First-principles data

* SrCaPCl (P4/mmm, no. 123): PET-MAD-S 1.6 (machine-learned potential) (remark: without LO-TO splitting) highest optical phonon frequency at Γ 257 cm^-1
* InCoF4 (indium cobalt fluoride) (P-43m, no. 215): CHGNet 0.3.0 (machine-learned potential) (remark: without LO-TO splitting) highest optical phonon frequency at Γ 365 cm^-1
* RhCo (R-3m), at 4 GPa: r²SCAN average DOS within approximately ±0.2 eV of the Fermi level 1.028 states/eV per atom, mean Fermi velocity ⟨v_F⟩ 4.206 10⁵ m/s, DOS spin polarization near E_F -61.79 %, largest on-site spin moment 2.103 μ_B
* HfZr3Se8 (hafnium zirconium selenide) (I-42m, no. 121): PBEsol formation energy per atom -1.1 eV per atom
* Hf3ZrS5Se3 (Pm, no. 6), +1.5% strain applied along the [100] axis: PET-OMAD-S+D3(BJ) (machine-learned potential) strain energy per atom 1.669 meV/atom, uniaxial tensile stress (negative in compression) 1.712 GPa
* TaRe2Mo2P5 (Amm2): PBE a 3.175 Å, lattice constant b 3.272 Å, length of lattice vector c 28.29 Å, mass per unit volume 10.17 g/cc, mean nearest-neighbour distance 2.460 Å, shortest Ta–X distance (X in the first shell) 2.499 Å
* Sn4Si4C5Ge3 (P3m1, no. 156), (10-10) in-plane biaxial strain of +2.25%: rev-vdW-DF2 length of lattice vector c 27.53 Å, mass per unit volume 4.982 g/cc, mean nearest-neighbour distance 2.112 Å, shortest Ge–X distance (X in the first shell) 2.294 Å, maximum first-shell Ge–neighbour separation r_max 2.765 Å, strain perpendicular to the (10-10) plane -0.825 %
* InZrCN (P4/mmm, no. 123): SevenNet-0 (machine-learned potential) G_VRH 101.5 GPa, VRH Young's modulus 261.9 GPa, elastic stiffness constant C11 342.6 GPa, elastic stiffness constant C12 134.1 GPa, elastic stiffness constant C13 124.5 GPa, elastic stiffness constant C33 420.9 GPa
* Pb2HgS2Te (P3m1): PBEsol K_0 28 GPa
* Ga2Te5 (I4/m): MACE-MPA-0 (machine-learned potential) formation energy per atom -0.3 eV per atom
* TaCSi (P3212, no. 153): r²SCAN calculated energy gap 0.0 eV
* SnGeSi14 (P-42m): GFN1-xTB (tight binding) G_VRH 41.79 GPa, VRH Young's modulus 107.3 GPa, elastic stiffness constant C11 123.8 GPa, elastic stiffness constant C12 61.35 GPa, elastic stiffness constant C13 62.28 GPa, elastic stiffness constant C33 124.0 GPa
* SmBCO (Ba2SmCu3O7), (001) in-plane biaxial strain of +2.4%: PBEsol average DOS within approximately ±0.4 eV of the Fermi level 0.720 states/eV per atom, DOS spin polarization near E_F 53.19 %, mean in-plane normal stress in the tension-positive convention 6.512 GPa
* CdSnGe2O7 (C2, no. 5), -2% strain applied along the [100] axis: r²SCAN a 6.774 Å, lattice constant b 8.737 Å, length of lattice vector c 4.899 Å, mass per unit volume 5.719 g/cc, mean nearest-neighbour distance 1.816 Å, shortest O–X distance (X in the first shell) 1.742 Å
* Zr3Ti2N5 (zirconium titanium nitride) (C2/m, no. 12), (100) in-plane biaxial strain of -3%: rev-vdW-DF2 average DOS within approximately ±0.2 eV of the Fermi level 0.378 states/eV per atom
* Mn-In-Sn compound Mn11In4Sn (P2/m, no. 10): PBE net spin moment 0.2 μB/atom
* HfZrGeSiO8 (I-4, no. 82): PBE formation energy per atom -2.8 eV per atom
* HfMoSe4 (hafnium molybdenum selenide) (P2/m, no. 10): PBE+D3(BJ) volume 21 Å^3/atom
* GeBi3SbS7 (P3m1, no. 156): vdW-DF-cx (remark: doubtful: it includes the strain energy of another functional's geometry) formation energy per atom -0.5 eV per atom
* K2CuFeH6 (potassium copper iron hydride) (P4/mmm, no. 123): PBE average DOS within approximately ±0.2 eV of the Fermi level 0.449 states/eV per atom, DOS spin polarization near E_F -78.49 %, largest on-site spin moment 1.659 μ_B
* MoNbCN (Pmm2, no. 25): PET-MAD-S 1.6 (machine-learned potential) wavenumber of the lowest-lying optical phonon at the Brillouin zone centre (negative if imaginary) 186.6 cm^-1
* SnCdS2 (tin cadmium sulfide) (P4/mmm, no. 123): PBEsol K_0 70 GPa
* TaCr5N6 (tantalum chromium nitride) (P-6m2, no. 187), 6 GPa: PBE volumetric strain -1.710 %
* Ruddlesden-Popper Ba3Zr2S7 (I4/mmm, no. 139), (001) in-plane biaxial strain of -1.6%: HSEsol calculated minimum vertical band gap 1.471 eV [experiment: unstrained Ba3Zr2S7 (P42/mnm): band gap 1.28 eV (single crystal, 295 K, photoluminescence peak)]
* WTe2 (tungsten telluride), two-dimensional crystal, -1.6% in-plane uniaxial strain perpendicular to the shortest lattice vector: HSE06@PBE (remark: doubtful: the step to a band edge, which was taken from another method's bands, may not hold here) electron affinity (EA) 3.1 eV
* CSi7 (Cm, no. 8): PBEsol average DOS within approximately ±0.2 eV of the Fermi level 0.069 states/eV per atom
* SnPtS4, sheet, +2% biaxial strain in its plane: TPSS ionization potential 6.3 eV
* SrCo2V2O8 (strontium cobalt vanadium oxide) (R-3, no. 148): PBE+U volume 13 Å^3/atom
* Sr2ZrVO6 (P4/mmm): optB86b-vdW+U total density of states (TDOS) at E_F 0.170 states/eV per atom, DOS spin polarization near E_F 100 %, largest on-site spin moment 1.053 μ_B
* WMoO6, sheet, +1.2% biaxial strain in its plane: r²SCAN (remark: doubtful) electron affinity (EA) 7.9 eV
* La3ReO8 (lanthanum rhenium oxide) (Cmcm, no. 63): HSE06@PBE calculated energy gap 3.4 eV
* Li2SnMoO6 (lithium tin molybdenum oxide) (R-3, no. 148): SevenNet-0 (machine-learned potential) (remark: without LO-TO splitting) highest optical phonon frequency at Γ 800 cm^-1